Relaxed structures from a DFT study of W on C's site in Si2CN4 (Aea2)

They can include metastable forms and reference structures, such as a clean host or a free molecule. Learned potentials proposed many of the starting structures, and made any amorphous part.

A periodic cell (C11N48Si24W), relaxed in r2SCAN with forces of up to 0.62 eV/Å left:
84
Lattice="10.9346 0 0 5.4673 -6.963 -7.2743 5.4673 6.963 -7.2743" pbc="T T T"
C 16.427 -0.027 -14.293
N 13.554 1.232 -11.972
C 13.667 0.034 -11.925
C 19.17 0.009 -11.863
N 13.798 -1.164 -11.819
N 19.247 -1.197 -11.818
N 19.09 1.213 -11.838
Si 7.62 -4.201 -9.692
Si 13.13 -4.199 -9.708
Si 10.4 -2.891 -9.7
Si 15.821 -2.811 -9.682
Si 11.443 2.754 -9.702
Si 16.96 2.773 -9.711
Si 14.169 4.054 -9.708
Si 8.758 4.217 -9.65
C 10.929 -0.08 -9.47
N 11.088 1.115 -9.484
N 16.817 1.106 -9.486
N 10.775 -1.275 -9.394
C 16.475 -0.044 -9.44
N 16.159 -1.205 -9.328
N 15.639 3.574 -8.972
N 11.611 -3.876 -8.949
N 17.035 -3.793 -8.927
N 8.89 -3.3 -8.94
N 14.323 -3.217 -8.939
N 12.95 3.109 -8.943
N 7.49 3.274 -8.939
N 10.246 3.715 -8.927
N 16.186 5.779 -7.601
Si 15.852 4.143 -7.352
Si 11.465 -4.179 -7.255
Si 14.164 -2.82 -7.271
Si 8.784 -2.746 -7.3
Si 13.14 2.8 -7.259
Si 7.657 2.895 -7.269
Si 10.421 4.127 -7.269
Si 6.036 -3.997 -7.199
N 8.512 -1.084 -7.236
C 8.251 0.088 -7.131
N 11.038 -5.786 -6.953
N 13.721 -1.21 -7.037
C 13.644 -0.007 -7.022
N 7.998 1.26 -6.987
N 10.886 5.734 -7.018
N 13.561 1.194 -6.945
N 5.907 -5.655 -6.767
N 12.987 -3.823 -6.513
N 7.523 -3.559 -6.487
N 10.276 -3.15 -6.529
N 15.681 -3.12 -6.501
N 11.614 3.132 -6.509
N 6.15 3.266 -6.517
N 8.892 3.836 -6.514
N 14.343 3.819 -6.534
Si 7.66 -4.106 -4.865
Si 5.991 2.842 -4.865
Si 13.169 -4.142 -4.828
Si 4.928 -2.78 -4.814
Si 10.414 -2.836 -4.84
Si 11.439 2.812 -4.835
Si 14.182 4.149 -4.847
Si 8.717 4.181 -4.837
N 5.397 -1.18 -4.585
C 5.494 0.02 -4.627
C 10.898 -0.005 -4.578
N 5.609 1.219 -4.622
N 10.8 -1.207 -4.523
N 10.987 1.2 -4.525
N 6.142 -3.789 -4.093
N 11.631 -3.815 -4.108
N 8.893 -3.186 -4.109
N 3.404 -3.107 -4.069
N 12.968 3.145 -4.093
N 7.508 3.182 -4.099
N 4.763 3.78 -4.104
N 10.238 3.811 -4.088
N 8.301 -1.27 -2.199
C 8.187 -0.072 -2.228
N 8.115 1.14 -2.2
N 3.169 -1.083 -2.089
N 2.088 1.069 -2.121
C 2.402 -0.154 -1.755
W 11.393 0.327 -0.957

A periodic cell (C11N48Si24W, charge -2), relaxed in r2SCAN with forces of up to 0.42 eV/Å left:
84
Lattice="10.9346 0 0 5.4673 -6.963 -7.2743 5.4673 6.963 -7.2743" pbc="T T T"
W 12.26 -0.073 -14.333
C 16.418 -0.025 -14.315
C 13.345 0.007 -12.431
N 19.314 -1.184 -11.871
N 13.782 -1.114 -11.91
C 19.156 0.012 -11.886
N 13.552 1.195 -11.9
N 18.994 1.208 -11.837
Si 7.66 -4.198 -9.677
Si 13.136 -4.151 -9.716
Si 10.403 -2.843 -9.716
Si 15.833 -2.793 -9.723
Si 11.431 2.81 -9.716
Si 16.934 2.811 -9.709
Si 14.18 4.12 -9.702
Si 8.696 4.269 -9.655
N 10.822 -1.22 -9.482
C 10.954 -0.021 -9.493
C 16.381 0.006 -9.472
N 16.13 -1.167 -9.411
N 11.076 1.176 -9.431
N 16.66 1.175 -9.445
N 11.618 -3.813 -8.951
N 17.078 -3.695 -8.969
N 8.888 -3.159 -8.971
N 7.486 3.203 -8.953
N 15.669 3.695 -8.951
N 10.221 3.765 -8.954
N 14.336 -3.188 -8.946
N 12.94 3.184 -8.949
Si 11.467 -4.168 -7.272
Si 5.976 -4.047 -7.288
Si 8.747 -2.811 -7.296
Si 14.17 -2.807 -7.279
Si 7.67 2.798 -7.293
Si 13.106 2.83 -7.276
Si 15.9 4.015 -7.268
Si 10.367 4.128 -7.287
N 13.691 -1.197 -7.054
C 8.335 0.022 -7.097
C 13.608 0.005 -7.067
N 8.213 1.217 -7.093
N 11.117 -5.794 -7.002
N 5.64 -5.667 -7.026
N 8.496 -1.167 -7.041
N 13.514 1.207 -7.02
N 5.708 5.49 -7.018
N 10.801 5.744 -7.016
N 12.978 -3.8 -6.518
N 7.487 -3.662 -6.53
N 10.246 -3.208 -6.527
N 15.687 -3.074 -6.523
N 6.115 2.925 -6.532
N 11.589 3.163 -6.523
N 8.848 3.806 -6.544
N 14.342 3.786 -6.532
Si 7.657 -4.186 -4.877
Si 10.375 -2.827 -4.852
Si 8.67 4.263 -4.871
Si 13.137 -4.125 -4.83
Si 4.909 -2.805 -4.83
Si 6.006 2.764 -4.827
Si 11.431 2.839 -4.835
Si 14.187 4.132 -4.848
N 5.348 -1.203 -4.553
N 10.772 -1.193 -4.618
C 10.912 0.006 -4.618
N 11.042 1.205 -4.572
C 5.5 -0.014 -4.495
N 5.686 1.171 -4.377
N 6.123 -3.797 -4.112
N 11.604 -3.786 -4.108
N 8.856 -3.152 -4.109
N 3.384 -3.123 -4.08
N 7.509 3.195 -4.105
N 12.956 3.182 -4.098
N 4.774 3.761 -4.12
N 10.207 3.825 -4.123
C 8.224 -0.011 -2.185
N 8.057 1.182 -2.199
N 8.391 -1.205 -2.12
N 2.992 -1.104 -2.071
N 2.599 1.193 -2.148
C 2.412 -0.007 -1.657

A periodic cell (C11N48Si24W, charge -4), relaxed in r2SCAN with forces of up to 0.20 eV/Å left:
84
Lattice="10.9346 0 0 5.4673 -6.963 -7.2743 5.4673 6.963 -7.2743" pbc="T T T"
C 16.404 -0.002 -14.26
N 13.705 -1.228 -11.86
N 19.39 -1.166 -11.923
C 13.566 -0.032 -11.933
C 19.242 0.031 -11.928
N 13.418 1.164 -11.938
N 19.1 1.227 -11.864
Si 13.21 -4.354 -9.675
Si 7.684 -4.116 -9.697
Si 10.471 -2.855 -9.688
Si 15.816 -2.74 -9.73
Si 16.99 2.744 -9.727
Si 11.405 2.85 -9.689
Si 14.187 4.118 -9.7
Si 8.668 4.355 -9.675
N 10.895 -1.211 -9.457
N 15.804 -1.043 -9.525
C 10.94 -0.003 -9.484
C 16.405 0.003 -9.537
N 17.006 1.049 -9.504
N 10.984 1.205 -9.457
N 17.186 -3.39 -8.965
N 15.618 3.394 -8.965
N 11.667 -3.845 -8.932
N 14.364 -3.236 -8.945
N 8.955 -3.141 -8.939
N 12.919 3.142 -8.939
N 7.506 3.249 -8.944
N 10.206 3.836 -8.934
N 16.443 -5.573 -7.446
Si 5.992 -3.996 -7.366
Si 15.88 3.996 -7.364
N 16.363 5.574 -7.448
Si 8.778 -2.796 -7.263
Si 14.185 -2.842 -7.292
Si 7.686 2.845 -7.293
Si 13.095 2.797 -7.263
Si 11.464 -4.14 -7.241
Si 10.409 4.136 -7.244
N 13.679 -1.237 -7.067
C 8.283 0.038 -7.073
C 13.594 -0.035 -7.069
N 8.189 1.239 -7.08
N 8.371 -1.162 -7.03
N 13.512 1.166 -7.032
N 11.04 -5.762 -6.929
N 10.833 5.758 -6.934
N 13.002 -3.822 -6.514
N 7.509 -3.724 -6.532
N 10.288 -3.109 -6.484
N 15.712 -3.062 -6.52
N 6.159 3.062 -6.518
N 11.584 3.104 -6.485
N 14.363 3.728 -6.531
N 8.872 3.821 -6.514
Si 7.646 -4.135 -4.868
Si 14.226 4.135 -4.866
Si 13.159 -4.121 -4.83
Si 4.918 -2.789 -4.833
Si 6.02 2.787 -4.83
Si 8.713 4.12 -4.83
Si 10.428 -2.682 -4.746
Si 11.447 2.678 -4.747
N 5.393 -1.201 -4.545
C 5.472 -0.001 -4.548
N 5.552 1.198 -4.532
N 11.099 1.164 -4.256
N 10.774 -1.172 -4.241
N 6.117 -3.801 -4.107
N 11.624 -3.842 -4.12
N 8.881 -3.238 -4.113
N 3.405 -3.111 -4.083
N 7.535 3.108 -4.083
N 12.992 3.238 -4.11
N 4.82 3.798 -4.105
N 10.248 3.837 -4.122
C 10.941 -0.001 -3.638
N 8.377 -1.261 -2.159
N 2.896 -1.02 -2.211
N 8.077 1.03 -2.211
N 2.546 1.264 -2.155
C 2.101 0.025 -2.065
C 8.846 -0.032 -2.065
W 10.943 -0.002 -1.333

A periodic cell (C11N48Si24W, charge -3, atomic moments summing to 0.7 μB), relaxed in r2SCAN with forces of up to 0.31 eV/Å left:
84
Lattice="10.9346 0 0 5.4673 -6.963 -7.2743 5.4673 6.963 -7.2743" pbc="T T T"
W 12.195 -0.044 -14.296
C 16.416 -0.034 -14.323
C 13.379 0.014 -12.497
N 19.31 -1.194 -11.879
N 13.791 -1.097 -11.895
C 19.156 0.004 -11.893
N 13.581 1.198 -11.916
N 18.993 1.2 -11.838
Si 7.66 -4.222 -9.661
Si 13.139 -4.154 -9.721
Si 10.405 -2.848 -9.721
Si 15.831 -2.793 -9.726
Si 11.432 2.812 -9.728
Si 16.937 2.811 -9.712
Si 14.184 4.111 -9.704
Si 8.69 4.301 -9.648
N 10.832 -1.224 -9.496
C 10.967 -0.026 -9.51
C 16.373 0.007 -9.48
N 16.678 1.17 -9.464
N 16.098 -1.159 -9.408
N 11.089 1.172 -9.447
N 17.084 -3.666 -8.968
N 8.891 -3.151 -8.977
N 7.486 3.207 -8.957
N 10.218 3.753 -8.959
N 11.623 -3.813 -8.95
N 14.337 -3.198 -8.944
N 12.934 3.191 -8.95
N 15.663 3.67 -8.948
Si 11.471 -4.178 -7.272
Si 5.969 -4.032 -7.285
Si 8.752 -2.808 -7.302
Si 14.168 -2.807 -7.28
Si 7.666 2.804 -7.297
Si 13.097 2.829 -7.278
Si 15.91 4.005 -7.262
Si 10.356 4.126 -7.293
N 13.636 -1.207 -7.08
C 8.371 0.033 -7.114
C 13.569 -0.004 -7.088
N 8.247 1.228 -7.126
N 11.135 -5.805 -7.009
N 5.569 -5.613 -7
N 8.541 -1.154 -7.046
N 13.485 1.197 -7.039
N 5.684 5.463 -7.003
N 10.824 5.733 -7.026
N 12.984 -3.807 -6.517
N 7.479 -3.621 -6.53
N 10.251 -3.216 -6.53
N 15.69 -3.017 -6.527
N 6.108 2.871 -6.534
N 11.584 3.163 -6.522
N 8.846 3.799 -6.54
N 14.344 3.754 -6.529
Si 7.662 -4.2 -4.891
Si 10.373 -2.832 -4.854
Si 14.188 4.118 -4.851
Si 8.667 4.29 -4.872
Si 13.144 -4.127 -4.828
Si 4.908 -2.796 -4.83
Si 6.013 2.757 -4.827
Si 11.433 2.841 -4.831
N 10.779 -1.197 -4.627
C 10.917 0.003 -4.622
N 11.043 1.202 -4.58
N 5.348 -1.196 -4.523
C 5.496 -0.007 -4.455
N 5.682 1.178 -4.329
N 6.126 -3.789 -4.12
N 11.606 -3.787 -4.112
N 3.386 -3.122 -4.079
N 8.854 -3.148 -4.113
N 7.515 3.194 -4.109
N 12.958 3.175 -4.092
N 4.778 3.754 -4.124
N 10.206 3.822 -4.124
C 8.233 -0.016 -2.186
N 8.06 1.178 -2.203
N 8.401 -1.209 -2.122
N 2.985 -1.092 -2.05
N 2.586 1.188 -2.096
C 2.439 -0.003 -1.531

A periodic cell (C11N48Si24W, charge +1, atomic moments summing to 0.8 μB), relaxed in r2SCAN with forces of up to 0.85 eV/Å left:
84
Lattice="10.9346 0 0 5.4673 -6.963 -7.2743 5.4673 6.963 -7.2743" pbc="T T T"
C 16.452 -0.044 -14.325
N 13.495 1.209 -12.014
C 13.67 0.02 -11.938
N 19.034 1.161 -11.857
N 13.852 -1.169 -11.821
N 19.181 -1.245 -11.754
C 19.115 -0.04 -11.842
Si 7.616 -4.182 -9.662
Si 13.142 -4.176 -9.706
Si 10.404 -2.878 -9.69
Si 15.834 -2.817 -9.689
Si 11.478 2.748 -9.718
Si 16.945 2.775 -9.712
Si 8.784 4.06 -9.7
Si 14.18 4.082 -9.716
C 10.933 -0.077 -9.472
N 11.141 1.108 -9.529
N 10.725 -1.261 -9.357
C 16.5 -0.051 -9.43
N 16.762 1.122 -9.448
N 16.27 -1.233 -9.344
N 11.616 -3.867 -8.954
N 15.664 3.642 -8.969
N 17.022 -3.849 -8.916
N 8.892 -3.316 -8.932
N 14.331 -3.182 -8.937
N 12.967 3.135 -8.942
N 7.486 3.272 -8.933
N 10.254 3.676 -8.928
N 16.335 5.802 -7.556
Si 11.477 -4.19 -7.265
Si 8.777 -2.772 -7.287
Si 14.13 -2.751 -7.277
Si 13.168 2.826 -7.259
Si 7.67 2.874 -7.258
Si 10.437 4.098 -7.266
Si 15.874 4.162 -7.336
Si 5.961 -3.898 -7.171
N 8.494 -1.117 -7.176
N 13.563 -1.174 -7.089
C 8.248 0.062 -7.117
N 10.873 5.719 -7.097
N 11.089 -5.808 -6.96
C 13.605 0.031 -7.044
N 8.008 1.24 -7.016
N 13.633 1.234 -6.935
N 5.525 -5.506 -6.715
N 12.999 -3.82 -6.527
N 7.502 -3.609 -6.503
N 10.266 -3.195 -6.53
N 15.678 -2.907 -6.51
N 11.637 3.121 -6.497
N 6.163 3.268 -6.516
N 8.907 3.822 -6.515
N 14.36 3.862 -6.527
Si 13.157 -4.19 -4.858
Si 7.655 -4.116 -4.869
Si 6.003 2.857 -4.859
Si 10.419 -2.864 -4.85
Si 4.928 -2.737 -4.801
Si 11.457 2.773 -4.826
Si 14.185 4.134 -4.827
Si 8.741 4.17 -4.835
N 10.816 -1.234 -4.563
C 10.918 -0.035 -4.576
N 5.605 1.232 -4.635
C 5.455 0.042 -4.549
N 11.024 1.168 -4.476
N 5.291 -1.144 -4.389
N 6.148 -3.757 -4.102
N 11.636 -3.835 -4.111
N 3.415 -3.186 -4.097
N 8.9 -3.206 -4.112
N 12.999 3.069 -4.072
N 7.519 3.188 -4.1
N 4.774 3.791 -4.096
N 10.261 3.785 -4.089
N 3.143 -1.166 -2.227
N 8.336 -1.242 -2.209
C 8.205 -0.044 -2.236
N 8.117 1.164 -2.201
C 2.691 -0.082 -2.142
N 2.085 1.01 -1.96
W 11.25 0.44 -0.851

A periodic cell (C11N48Si24W, charge +2), relaxed in r2SCAN with forces of up to 0.96 eV/Å left:
84
Lattice="10.9346 0 0 5.4673 -6.963 -7.2743 5.4673 6.963 -7.2743" pbc="T T T"
C 16.224 0.139 -14.322
N 13.441 -1.022 -12.377
N 19.42 -1.096 -12.036
C 19.194 0.088 -11.977
C 13.544 0.164 -11.953
N 18.988 1.275 -11.875
N 13.598 1.314 -11.673
N 15.609 -2.992 -11.405
Si 7.651 -4.108 -9.803
Si 16.895 2.743 -9.756
Si 13.126 -4.125 -9.692
Si 10.377 -2.811 -9.733
Si 15.874 -2.841 -9.679
Si 11.383 2.851 -9.67
Si 8.626 4.148 -9.683
N 16.588 1.096 -9.602
Si 14.177 4.185 -9.625
N 10.672 -1.156 -9.528
C 16.494 -0.096 -9.476
C 10.814 0.043 -9.478
N 10.949 1.243 -9.386
N 16.416 -1.292 -9.306
N 17.073 -3.952 -8.979
N 11.613 -3.731 -8.951
N 8.877 -3.26 -8.952
N 14.351 -3.153 -8.959
N 7.459 3.114 -8.95
N 10.169 3.911 -8.967
N 12.907 3.207 -8.947
N 15.658 3.617 -8.943
Si 6.121 -4.313 -7.277
Si 11.473 -4.04 -7.268
Si 8.727 -2.807 -7.288
Si 14.258 -2.819 -7.277
Si 7.641 2.688 -7.278
Si 13.025 2.806 -7.278
Si 15.863 3.815 -7.265
Si 10.272 4.29 -7.298
N 6.609 -6.039 -7.175
N 8.321 -1.183 -7.135
C 8.34 0.013 -7.082
N 10.234 5.991 -7.056
W 7.204 6.219 -7.111
N 11.174 -5.706 -6.985
N 14.058 -1.146 -7.004
C 13.654 -0.002 -7.022
N 13.25 1.144 -6.996
N 8.388 1.222 -6.982
N 5.743 5.321 -7.042
N 11.525 3.371 -6.553
N 8.684 3.936 -6.59
N 7.529 -3.718 -6.45
N 12.971 -3.679 -6.524
N 15.719 -3.446 -6.528
N 10.236 -3.106 -6.514
N 6.081 2.762 -6.516
N 14.319 3.699 -6.54
Si 13.107 -4.072 -4.86
Si 4.922 -2.862 -4.891
Si 11.366 2.982 -4.885
Si 8.602 4.225 -4.875
Si 14.187 4.204 -4.903
Si 7.672 -3.977 -4.769
Si 10.399 -2.682 -4.84
N 5.379 -1.24 -4.827
Si 5.952 2.681 -4.794
N 10.821 -1.055 -4.622
C 5.528 -0.072 -4.58
C 10.896 0.152 -4.646
N 10.984 1.358 -4.608
N 5.687 1.094 -4.28
N 6.117 -3.786 -4.071
N 11.589 -3.712 -4.112
N 3.371 -3.057 -4.094
N 8.873 -3.001 -4.059
N 7.453 3.241 -4.094
N 12.88 3.361 -4.137
N 4.73 3.728 -4.127
N 2.657 1.155 -2.636
C 2.621 0.025 -2.291
N 8.058 1.217 -2.179
C 8.254 0.03 -2.095
N 8.461 -1.154 -1.947
N 2.535 -1.15 -1.808

A periodic cell (C11N48Si24W, charge -1, atomic moments summing to 0.8 μB), relaxed in r2SCAN with forces of up to 0.26 eV/Å left:
84
Lattice="10.9346 0 0 5.4673 -6.963 -7.2743 5.4673 6.963 -7.2743" pbc="T T T"
C 16.455 -0.015 -14.348
W 11.435 0.115 -13.198
C 13.317 -0.175 -12.338
N 12.978 1.089 -12.004
N 14.201 -0.981 -11.869
C 19.103 -0.073 -11.861
N 19.256 -1.27 -11.84
N 18.933 1.123 -11.807
Si 7.723 -4.106 -9.706
Si 13.209 -4.115 -9.745
Si 10.473 -2.825 -9.742
Si 15.916 -2.754 -9.723
Si 11.462 2.856 -9.722
Si 16.941 2.866 -9.684
Si 14.205 4.125 -9.706
Si 8.74 4.168 -9.716
N 10.888 -1.179 -9.621
C 10.959 0.027 -9.565
N 11.026 1.23 -9.476
N 16.21 -1.126 -9.399
C 16.37 0.065 -9.445
N 16.529 1.259 -9.404
N 11.694 -3.773 -8.963
N 17.187 -3.624 -8.977
N 14.422 -3.188 -8.957
N 8.968 -3.145 -8.965
N 7.53 3.21 -8.954
N 12.98 3.159 -8.952
N 10.253 3.818 -8.959
N 15.729 3.847 -8.929
Si 11.512 -4.167 -7.295
Si 6.077 -4.044 -7.32
Si 14.228 -2.869 -7.282
Si 8.814 -2.78 -7.285
Si 13.103 2.743 -7.289
Si 7.723 2.842 -7.283
Si 10.429 4.15 -7.281
N 5.747 -5.666 -7.233
Si 15.868 4.069 -7.211
N 11.044 -5.773 -7.062
N 8.51 -1.138 -7.054
C 13.581 -0.091 -7.071
C 8.371 0.057 -7.086
N 13.425 1.101 -7.088
N 8.26 1.256 -7.063
N 13.71 -1.287 -6.994
N 10.941 5.744 -7.04
N 6.175 3.022 -6.56
N 5.251 5.567 -6.565
N 13.041 -3.893 -6.535
N 7.571 -3.667 -6.518
N 10.322 -3.169 -6.534
N 15.759 -3.112 -6.542
N 11.598 3.117 -6.532
N 14.339 3.637 -6.526
N 8.897 3.874 -6.548
Si 7.634 -4.182 -4.865
Si 4.927 -2.766 -4.866
Si 6.088 2.814 -4.858
Si 14.222 4.076 -4.876
Si 8.803 4.311 -4.871
Si 13.161 -4.201 -4.842
Si 10.416 -2.858 -4.844
Si 11.472 2.794 -4.84
N 10.687 -1.212 -4.55
N 5.125 -1.107 -4.616
C 5.512 0.033 -4.575
C 10.898 -0.024 -4.58
N 11.097 1.166 -4.551
N 5.894 1.173 -4.473
N 11.659 -3.78 -4.096
N 6.173 -3.649 -4.09
N 8.928 -3.315 -4.087
N 3.436 -3.211 -4.11
N 13.01 3.118 -4.118
N 7.562 3.325 -4.118
N 4.799 3.702 -4.117
N 10.295 3.813 -4.113
N 8.284 -1.208 -2.294
C 8.209 -0.001 -2.305
N 8.109 1.202 -2.288
N 2.894 -1.163 -2.226
C 2.757 0.036 -2.203
N 2.631 1.233 -2.133

A periodic cell (C11N48Si24W, charge -2), relaxed in r2SCAN with forces of up to 0.45 eV/Å left:
84
Lattice="10.9346 0 0 5.4673 -6.963 -7.2743 5.4673 6.963 -7.2743" pbc="T T T"
W 20.587 -0.039 -14.403
C 16.388 0.025 -14.337
C 19.482 -0.031 -12.486
N 19.065 1.1 -11.974
N 19.233 -1.205 -11.946
N 13.862 -1.145 -11.85
C 13.732 0.056 -11.856
N 13.628 1.262 -11.792
Si 13.145 -4.293 -9.713
Si 7.689 -4.132 -9.702
Si 15.858 -2.859 -9.697
Si 10.428 -2.811 -9.718
Si 16.978 2.742 -9.718
Si 11.486 2.857 -9.712
Si 8.725 4.131 -9.716
Si 14.269 4.279 -9.608
C 10.959 0.022 -9.486
N 11.172 1.21 -9.47
N 10.763 -1.168 -9.43
N 16.068 -1.21 -9.417
C 16.413 -0.056 -9.448
N 16.732 1.103 -9.396
N 11.639 -3.779 -8.958
N 12.974 3.295 -8.958
N 15.742 3.648 -8.955
N 10.241 3.782 -8.951
N 17.133 -3.731 -8.938
N 14.38 -3.313 -8.945
N 8.923 -3.193 -8.939
N 7.536 3.161 -8.946
Si 5.966 -4.091 -7.255
Si 11.479 -4.123 -7.282
Si 8.745 -2.834 -7.266
Si 14.194 -2.842 -7.301
Si 7.725 2.784 -7.276
Si 13.126 2.813 -7.306
Si 15.93 4.001 -7.267
Si 10.404 4.163 -7.279
C 13.537 -0.043 -7.195
N 13.338 1.143 -7.21
N 13.697 -1.235 -7.145
C 8.308 -0.007 -7.072
N 8.302 1.199 -7.075
N 10.778 5.791 -7.055
N 11.047 -5.741 -7.02
N 5.277 -5.596 -7.002
N 8.329 -1.212 -7.01
N 5.394 5.572 -6.868
N 7.522 -3.795 -6.51
N 12.991 -3.798 -6.539
N 10.262 -3.16 -6.503
N 15.741 -2.999 -6.531
N 6.194 2.972 -6.533
N 11.627 3.205 -6.527
N 14.411 3.584 -6.515
N 8.887 3.822 -6.522
Si 13.193 -4.288 -4.878
Si 11.492 2.836 -4.851
Si 14.216 4.174 -4.889
Si 7.705 -4.084 -4.814
Si 4.919 -2.786 -4.833
Si 10.451 -2.818 -4.816
Si 6.012 2.792 -4.837
Si 8.727 4.166 -4.839
N 10.924 -1.209 -4.557
C 11.009 -0.005 -4.614
N 11.112 1.196 -4.623
C 5.431 0.003 -4.493
N 5.555 1.198 -4.515
N 5.276 -1.191 -4.407
N 11.642 -3.865 -4.121
N 6.162 -3.763 -4.114
N 3.412 -3.206 -4.108
N 8.89 -3.033 -4.063
N 7.524 3.182 -4.1
N 13.007 3.16 -4.104
N 4.802 3.789 -4.109
N 10.253 3.783 -4.107
N 7.876 0.99 -2.436
N 2.885 -1.2 -2.18
C 2.718 -0.005 -2.186
N 2.552 1.189 -2.142
N 8.759 -1.097 -1.592
C 8.485 0.23 -1.583

A periodic cell (C11N48Si24W, charge -2), relaxed in r2SCAN with forces of up to 0.17 eV/Å left:
84
Lattice="10.9346 0 0 5.4673 -6.963 -7.2743 5.4673 6.963 -7.2743" pbc="T T T"
C 16.404 -0.007 -14.305
C 19.427 0.027 -12.47
N 13.453 1.119 -11.959
N 13.719 -1.282 -11.86
N 19.276 -1.16 -11.921
C 13.588 -0.081 -11.94
N 19.023 1.132 -11.887
Si 14.198 4.241 -9.777
Si 7.697 -4.093 -9.719
Si 10.483 -2.836 -9.719
Si 15.877 -2.763 -9.739
Si 11.484 2.835 -9.739
Si 16.944 2.858 -9.732
Si 8.742 4.166 -9.729
Si 13.235 -4.318 -9.617
N 16.115 -1.108 -9.546
C 11.004 -0.011 -9.489
C 16.368 0.067 -9.503
N 11.149 1.188 -9.492
N 10.88 -1.211 -9.411
N 16.576 1.247 -9.381
N 11.671 -3.864 -8.971
N 17.154 -3.616 -8.974
N 8.963 -3.192 -8.97
N 14.389 -3.17 -8.969
N 7.518 3.226 -8.965
N 12.984 3.244 -8.99
N 10.247 3.77 -8.964
N 15.717 3.823 -9
Si 11.527 -4.165 -7.284
Si 5.975 -3.977 -7.298
Si 8.786 -2.828 -7.301
Si 14.209 -2.772 -7.296
Si 7.677 2.822 -7.305
Si 13.148 2.838 -7.326
Si 10.406 4.129 -7.287
Si 15.87 4.133 -7.302
N 13.437 1.189 -7.151
W 14.98 -6.737 -7.149
N 13.62 -1.205 -7.091
C 8.244 -0.004 -7.099
C 13.548 -0.005 -7.145
N 8.059 1.187 -7.096
N 11.112 -5.779 -6.964
N 5.267 -5.433 -6.979
N 8.43 -1.194 -7.046
N 10.744 5.766 -7.041
N 16.061 5.769 -6.996
N 7.539 -3.766 -6.563
N 10.299 -3.19 -6.559
N 15.774 -2.862 -6.552
N 13.04 -3.794 -6.547
N 6.189 3.178 -6.529
N 11.64 3.185 -6.546
N 8.904 3.749 -6.524
N 14.393 3.668 -6.531
Si 7.678 -4.18 -4.898
Si 13.211 -4.242 -4.87
Si 10.444 -2.854 -4.877
Si 6.029 2.803 -4.85
Si 11.517 2.821 -4.865
Si 14.231 4.22 -4.886
Si 4.947 -2.756 -4.842
Si 8.728 4.066 -4.835
N 10.792 -1.207 -4.637
C 10.959 -0.013 -4.648
N 5.552 1.198 -4.648
N 11.133 1.184 -4.616
C 5.436 0.008 -4.524
N 5.28 -1.174 -4.345
N 6.172 -3.772 -4.144
N 11.674 -3.798 -4.135
N 8.933 -3.262 -4.147
N 3.437 -3.17 -4.12
N 7.582 3.002 -4.07
N 13.032 3.176 -4.126
N 4.838 3.807 -4.118
N 10.275 3.779 -4.127
N 8.283 -1.086 -2.565
N 2.926 -1.159 -2.181
C 2.71 0.029 -2.186
N 2.493 1.216 -2.137
C 8.561 -0.17 -1.696
N 8.275 1.148 -1.612

A periodic cell (C11N48Si24W, charge -3, atomic moments summing to 0.7 μB), relaxed in r2SCAN with forces of up to 1.05 eV/Å left:
84
Lattice="10.9346 0 0 5.4673 -6.963 -7.2743 5.4673 6.963 -7.2743" pbc="T T T"
W 12.152 -0.001 -14.379
C 16.43 -0.046 -14.331
C 13.34 0.023 -12.579
N 13.731 -1.095 -11.972
N 13.588 1.209 -12.015
C 19.11 -0.044 -11.867
N 19.213 -1.25 -11.823
N 18.979 1.157 -11.836
Si 13.148 -4.15 -9.723
Si 10.401 -2.857 -9.717
Si 15.821 -2.744 -9.727
Si 11.436 2.812 -9.732
Si 16.956 2.842 -9.695
Si 14.184 4.107 -9.702
Si 8.714 4.322 -9.695
Si 7.623 -4.261 -9.608
N 10.784 -1.22 -9.508
C 10.94 -0.024 -9.513
C 16.371 0.053 -9.467
N 15.994 -1.087 -9.43
N 11.079 1.173 -9.442
N 16.769 1.189 -9.419
N 11.632 -3.806 -8.95
N 17.087 -3.584 -8.964
N 8.905 -3.225 -8.964
N 10.23 3.779 -8.964
N 14.339 -3.191 -8.946
N 12.941 3.175 -8.944
N 7.496 3.295 -8.945
N 15.669 3.694 -8.942
Si 11.479 -4.185 -7.275
Si 5.957 -3.955 -7.276
Si 8.771 -2.793 -7.305
Si 14.15 -2.796 -7.281
Si 7.67 2.841 -7.298
Si 13.113 2.812 -7.271
Si 10.386 4.113 -7.287
Si 15.894 4.069 -7.254
N 8.673 -1.113 -7.156
C 8.386 0.055 -7.167
N 13.517 -1.225 -7.109
C 13.529 -0.019 -7.095
N 8.149 1.231 -7.136
N 11.13 -5.815 -7.043
N 13.518 1.185 -7.025
N 5.561 5.574 -6.992
N 10.846 5.72 -7.017
N 5.54 -5.501 -6.9
N 12.997 -3.839 -6.518
N 7.468 -3.521 -6.514
N 10.259 -3.231 -6.522
N 15.681 -2.915 -6.536
N 6.125 2.972 -6.531
N 11.598 3.136 -6.509
N 8.877 3.792 -6.542
N 14.337 3.751 -6.508
Si 7.662 -4.184 -4.911
Si 8.667 4.305 -4.883
Si 13.16 -4.16 -4.83
Si 10.386 -2.85 -4.848
Si 4.926 -2.78 -4.835
Si 6.021 2.783 -4.836
Si 11.418 2.817 -4.815
Si 14.169 4.08 -4.823
N 10.774 -1.209 -4.62
C 10.877 -0.007 -4.609
N 10.958 1.198 -4.558
N 5.401 -1.197 -4.479
C 5.513 -0.002 -4.47
N 5.658 1.193 -4.392
N 6.135 -3.786 -4.12
N 11.626 -3.795 -4.104
N 3.411 -3.156 -4.093
N 8.87 -3.166 -4.104
N 12.97 3.065 -4.069
N 7.525 3.196 -4.11
N 4.774 3.752 -4.117
N 10.221 3.857 -4.126
N 3.032 -0.99 -2.356
C 8.22 -0.019 -2.191
N 8.049 1.175 -2.208
N 8.381 -1.213 -2.131
N 2.257 1.168 -1.669
C 2.42 -0.174 -1.525
